First-principles data

When ZnSnAs2 (P-4m2, tetragonal) is calculated with PET-OMat-S (machine-learned potential), the lattice thermal conductivity (κxx + κyy + κzz)/3 at 300 K is 15.86 W m⁻¹ K⁻¹, the phonon thermal conductivity perpendicular to the c-axis at 300 K is 16.76 W m⁻¹ K⁻¹, the c-axis κ_lat at 300 K is 14.07 W m⁻¹ K⁻¹ and the directionally averaged lattice thermal conductivity at 300 K without isotope scattering is 16.31 W m⁻¹ K⁻¹. As measured, ZnSnAs2 (I-42d) has a thermal conductivity of 5.6 W/(m K) (polycrystal, 300 K, flash thermal diffusivity). As measured, ZnSnAs2 (chalcopyrite, I-42d) has a thermal conductivity of 15 W/(m K) (300 K).
We ran DFT (LDA) on Mg3ZnO4 (Pmmm, orthorhombic) (uniaxially strained by -2% along [010]) and found that its cell volume per atom is 9 Å^3/atom.
When TaNbInC (P-3m1) is calculated with DFT (PBEsol) (remark: without LO-TO splitting), the top zone-centre optical mode is 677 1/cm.
When SnTe3 (P4/mmm, tetragonal) is calculated with WC (remark: doubtful), the D(E) averaged from about 0.2 eV below to about 0.2 eV above EF is 0.519 states/eV per atom and the average electron speed at the Fermi level is 9.375 10⁵ m/s.
When AlSCl (P2_1/m, monoclinic) is calculated with DFT (LDA) (remark: without LO-TO splitting), the top zone-centre optical mode is 582 1/cm.
We ran DFT (PBEsol) on K2PdSe2 (Immm) (remark: doubtful) and found that its static dielectric constant ε0 is 11.
When BaLa3Zn2 (P4mm, tetragonal) is calculated with AM05 (remark: doubtful), the D(E) averaged from about 0.2 eV below to about 0.2 eV above EF is 0.977 states/eV per atom.
We ran hybrid DFT (HSE06) on Sc7InN8 (I4/mmm, tetragonal) and found that its calculated VBM–CBM gap is 1.2 eV.
We ran HSE06+D3(BJ) on V3S2 (I4/mmm, tetragonal) (at p = 1.5 GPa) (remark: without LO-TO splitting) and found that its top zone-centre optical mode is 443 1/cm.
We ran DFT (LDA) on TlBiS2 (R-3m) (at 1 GPa) and found that its cell volume per atom is 25 Å^3/atom. Measurements on TlBiS2 (R-3m) at ambient pressure find a volume of 26.59 Å³/atom (295 K, diffraction).
We ran DFT (PBEsol) on CdSn4S5 (I4, tetragonal) and found that its ρ is 5.388 g/cm^3, its average nearest-neighbor distance ⟨dNN⟩ is 2.742 angstrom, its a-axis length is 8.979 angstrom, its c is 5.715 angstrom and its mean S-site bond distance (CN = 6) is 2.847 angstrom.
We ran r²SCAN+D4 on RbSr2O6I (R-3) and found that its static dielectric constant ε0 is 9.
We ran hybrid DFT (HSE06) on Sc3Ir2Tl (P4/mmm, tetragonal) and found that its calculated VBM–CBM gap is 0.0 eV.
When Ge2Sn2S3Se (R3m, rhombohedral) is calculated with DFT (PBEsol) (remark: without LO-TO splitting), the top zone-centre optical mode is 244 1/cm.
When akimotoite (MgSiO3) (R-3, rhombohedral) ([11-20]–[0001] shear strain: +6.75%) is calculated with hybrid DFT (HSE06), the calculated smallest direct gap is 8.228 eV, the ΔE vs. the undeformed cell is 13.31 meV per atom and the τ is 7.191 GPa. In experiments on unstrained MgSiO3 (enstatite, Pbca), the band gap is 8.8 eV (300 K, normal-incidence specular reflectance).
We ran WC on Co2C (Pnnm) (remark: without LO-TO splitting) and found that its top zone-centre optical mode is 708 1/cm.
We ran mBEEF on Ta2TiCo9 (P-3m1, trigonal) ((0001) in-plane biaxial strain of -1.5%) and found that its calculated VBM–CBM gap is 0.0 eV.
When CSi3 (P-3m1, trigonal) is calculated with PET-OMAD-S (machine-learned potential), the C44 is 63.72 GPa, the Poisson's ratio from the Hill-averaged bulk and shear moduli is 0.306, the HV (empirical estimate) is 7.695 GPa, the vL (polycrystal) is 8.148 km/s, the S-wave velocity of the polycrystalline material is 4.304 km/s and the Debye temperature from elastic constants is 587.1 K.
We ran r²SCAN+rVV10 on ScGeSe3 (Cmc21) (+1% biaxial strain in the (010) plane) (remark: without LO-TO splitting) and found that its top zone-centre optical mode is 280 1/cm.
When WSe3 (Im-3, cubic) ((001) in-plane biaxial strain of -3%) is calculated with GFN1-xTB (tight binding), the ΔE vs. the undeformed cell is 28.78 meV per atom and the half-trace of the in-plane stress tensor (compression negative) is -7.825 GPa.
When CuAlSe2 (P4_2/m, tetragonal) ((001) in-plane biaxial strain of +1.5%) is calculated with DFT (PBEsol) (remark: without LO-TO splitting), the top zone-centre optical mode is 427 1/cm.
When BaZrP2O8 (P-3m1) is calculated with DD-PBE0, the calculated VBM–CBM gap is 7.4 eV.
When NbReS3Se (P3m1) is calculated with rVV10, the C33 is 80.09 GPa, the C44 is 11.48 GPa and the Poisson's ratio from the Hill-averaged bulk and shear moduli is 0.316.
We ran hybrid DFT (HSE06) on LaYO2H2 (P-4m2, tetragonal) and found that its calculated smallest direct gap is 4.786 eV.
We ran DFT (r2SCAN) on NbAs (R3m) (on the lattice of ZrAs) and found that its D(E) averaged from about 0.2 eV below to about 0.2 eV above EF is 1.037 states/eV per atom, its average electron speed at the Fermi level is 2.867 10⁵ m/s, its polarization-averaged intraband plasma energy is 3.693 eV, its Drude plasma frequency for light polarized in the basal plane is 3.677 eV, its intraband plasma frequency ωp (E ∥ c) is 3.726 eV and its ρ0λ averaged over transport directions is 11.37 10⁻¹⁶ Ω m².
We ran DFT (PBEsol) on Re6AlGe (Pm-3, cubic) and found that its compression modulus is 310 GPa.
We ran SevenNet-0 (machine-learned potential) on Mg4CuAg2 (R-3m, rhombohedral) and found that its lowest Γ-point phonon frequency excluding acoustic modes (imaginary reported as negative) is 52.90 1/cm.
We ran hybrid DFT (HSE06) on Lu2SiGeS2 (P-4m2, tetragonal) and found that its D(E) averaged from about 0.4 eV below to about 0.4 eV above EF is 0.200 states/eV per atom and its maximum zone-centre vibrational frequency of the computational cell is 322.4 1/cm.
When β-GaS (P63/mmc) (+2.4% shear strain between [1-100] and [0001]) is calculated with r²SCAN+D3(BJ), the lowest Γ-point phonon frequency excluding acoustic modes (imaginary reported as negative) is 20.13 1/cm.
We ran PET-OMAD-S (machine-learned potential) on GeS2 (Fdd2, orthorhombic) ([001]–[010] shear strain: +4.5%) and found that its ΔE vs. the undeformed cell is 1.030 meV per atom and its τ is 0.257 GPa.
When KGaSe2 (C2/c, monoclinic) ((001) in-plane biaxial strain of +1.6%) is calculated with DFT (r2SCAN), the longest K bond length in the first coordination shell is 3.592 angstrom and the perpendicular strain ε⊥ along the (001) normal is -0.527 %.
We ran DFT (PBEsol) on Mg2Cd5S7 (R3m, rhombohedral) and found that its lowest Γ-point phonon frequency excluding acoustic modes (imaginary reported as negative) is 23.06 1/cm, its average electronic part of the relative permittivity is 5.608 and its static refractive index n(0) averaged over directions is 2.368.